First-principles data

triclinic AgPd(IO3)3 (P-1); LDA; volume per atom: 14.3 Å³ per atom; vs experiment: volume = 15.61 Å³/atom (173 K, diffraction)
Tm2ZnS4 (Pnma); revPBE; unit-cell edge length a: 13.504 Å; lattice parameter b: 7.857 Å; cell parameter along the c axis: 6.337 Å; vs experiment: a = 13.308, b = 7.769, c = 6.285 Å (diffraction, on the paper's own axes)
cubic La3S4 (I-43d); r2SCANh; bulk modulus B0: 84 GPa; vs experiment: bulk modulus = 74 GPa
tetragonal YCrO4 (I4_1/amd); PBE; net magnetization: 0.17 μB per atom
B2 RhGa; revPBE+D3; volume per atom: 13.3 Å³ per atom; vs experiment: volume = 13.55 Å³/atom (diffraction)
C14 YOs2 (P6_3/mmc); vdW-DF3-opt2; spin magnetic moment of Os: 0.00 μB
FeSi-type RuGe; revTPSS; unit-cell edge length a: 4.821 Å; vs experiment: a = 4.85 Å (cubic)
413 MAX phase AlTi4N3; revTPSS; unit-cell edge length a: 2.977 Å; cell parameter along the c axis: 23.385 Å; vs experiment: a = 2.988, c = 23.372 Å (413 MAX phase)
cubic Na2Te (Fm-3m); revTPSS; unit-cell edge length a: 7.334 Å; vs experiment: a = 7.314 Å (antifluorite)
strontianite (SrCO3) (Pnma); rVV10; G_iso: 31.5 GPa; Young's modulus (isotropic average): 81.4 GPa; aggregate Poisson's ratio: 0.292; elastic modulus C11: 77.1 GPa; elastic modulus C12: 35.6 GPa; elastic modulus C13: 45.3 GPa; vs experiment: shear modulus = 31 GPa (Brillouin scattering)
orthorhombic EuCdGeSe4 (Ama2); HSEsol; volume per atom: 26.8 Å³ per atom
Cu2CoSnS4 (I-42m); revPBE (remark: in its own antiferromagnetic order); net magnetization: 0.00 μB per atom
clinopyroxene CaFeSi2O6; r2SCAN+rVV10; volume per atom: 11.1 Å³ per atom; vs experiment: volume = 11.27 Å³/atom (298 K, diffraction)
D03 Fe3Ga; r2SCAN+rVV10; formation enthalpy: -0.07 eV/atom
perovskite YTiO3 (Pnma); PBEsol; G_iso: 84.7 GPa; Young's modulus (isotropic average): 223 GPa; aggregate Poisson's ratio: 0.314; elastic modulus C11: 340 GPa; elastic modulus C12: 147 GPa; elastic modulus C13: 170 GPa
tetragonal NaAlGe (P4/nmm); HSE06+D3; Debye temperature TD: 356 K